According to r²SCAN+D3(BJ), carbon disulphide (#136) has a volume of 27 Å³ per atom.

At the GGA-PBEsol level, PbBi2HfO6 (R3) shows a volume of 15 Å³ per atom.

According to GGA-PBEsol, Zr3Co2Cu3 (P-62m) has a volume of 15 Å³ per atom.

At the rev-vdW-DF2 level, Sn3S2Se2Te2 (#156) (P3m1-type order, 0% pairs of dissimilar atoms) shows a volume of 27 Å³ per atom.

According to SevenNet-0 (machine-learned potential), RuCo2NiAl4 (P4/mmm) (-2.4% biaxial strain in the (100) plane) has a volume of 12 Å³ per atom.

According to HSE12, CuNb2Sb3 (P-4m2) has a volume of 19 Å³ per atom.

Experiment gives ZrO2 (Fm-3m) a volume of 11.34 Å³/atom (diffraction). At the PBEsol+U level, c-zirconium dioxide shows a volume of 11 Å³ per atom.

As measured, SrTiO3 (Pm-3m) has a volume of 11.91 Å³/atom (diffraction). At the r²SCAN level, SrTiO3 (Amm2) shows a volume of 12 Å³ per atom.